DFT results

formula	symmetry	functional	remark	result	expt.
Tl₅Te₂Br	I4/mcm, No. 140	PBE	-	calculated electronic band gap 0.3 eV	-
AlNbZrC	P3̄m1, No. 164	r²SCAN	-	ΔE_f -0.6 eV/atom	-
VZrI₆	R3, No. 146	r²SCAN+rVV10	-	magnetic moment 0.4 μB/atom	-
SnZn₃Ir₅Mn	R3m, No. 160	r²SCAN	-	largest atomic magnetic moment 3.63 Bohr magnetons; net magnetization 0.32 T; unsigned degree of spin polarisation at E_F 36 %; min(E_non-FM) − E_FM 8 meV per magnetic atom	-
NaTl2ScF6	Fm-3m	r²SCAN0	-	calculated E_g^dir 6.73 eV; theoretical density 6.25 g/cm3; decomposition energy (negative if stable) -33 meV/atom	-
Fe₄K₂O₇	P3̄1m, No. 162	r²SCAN	-	theoretical density 4.29 g/cm3	-
defect chalcopyrite Al₂CdTe₄	-	r²SCAN	-	ΔE_f -0.6 eV/atom	-
Ru₂LaSi₂N	I4/mmm, No. 139	r²SCAN	-	ΔE_f -1.0 eV/atom	-
KAgBi2O4	C2	HSE06	-	calculated electronic band gap 2.2 eV	-
thulia	R3̄c, No. 167	r²SCAN	-	theoretical density 9.35 g/cm3; decomposition energy (negative if stable) 48 meV/atom	Tm2O3 (cubic, Ia-3): density = 8.77 g/cm³
SiS2-type beryllium chloride	-	r²SCAN0	-	magnetic moment 0.0 μB/atom	-
Y2AuBi	I4/mmm	r²SCAN	-	largest atomic magnetic moment 0.33 Bohr magnetons; net magnetization 0.14 T; unsigned degree of spin polarisation at E_F 31 %; min(E_non-FM) − E_FM 8 meV per magnetic atom	-
GaTi₃B₂	Pmm2, No. 25	r²SCAN	-	cell volume per atom 12 Å^3/atom	-
FeB-type hafnium monoboride	Pnma, No. 62	PBE	-	bulk modulus B_0 195 GPa	-
SrGeN₂	P2₁/c, No. 14	PBE	-	ΔE_f -0.5 eV/atom	-
copper sulphate	Cmcm, No. 63	r²SCAN+rVV10	-	largest atomic magnetic moment 0.72 Bohr magnetons; net magnetization 0.00 T; min(E_non-FM) − E_FM -13 meV per magnetic atom	CuSO4 (Pnma): ordered moment = 1 μB (for Cu, roughly, by neutron diffraction)
SmLiS₂	P6₃mc, No. 186	vdW-DF-cx	4f moments left out	magnetic moment 0.0 μB/atom	-
In₂PtBa	Cmcm, No. 63	PBE	-	theoretical density 8.47 g/cm3; decomposition energy (negative if stable) -36 meV/atom; energy of cohesion 3.66 eV/atom; DOS(E_F) 0.45 per eV per atom	-
lithium fluoride	-	r²SCAN+rVV10, Reuss's bound at 300 K	-	B_R (300 K, r2SCAN) 69 GPa	bulk modulus = 67.1 GPa (rocksalt, 293 K)
Tc₂W₂Pb₃O₁₃	Cm, No. 8	r²SCAN+U	-	cell volume per atom 14 Å^3/atom	-
NaMnC₂O₆	P1̄, No. 2	r²SCAN+U	-	cell volume per atom 10 Å^3/atom	-
PtZr₄Si₄	C2/m, No. 12	r²SCAN	-	cell volume per atom 17 Å^3/atom	-
Al₃Be₂B₄	P3̄m1, No. 164	r²SCAN	-	bulk modulus B_0 157 GPa	-
delafossite CoPdO2	R-3m	PBE	-	bulk modulus B_0 202 GPa	bulk modulus = 224 GPa (delafossite, 3rd-order Birch-Murnaghan fit, high-pressure XRD)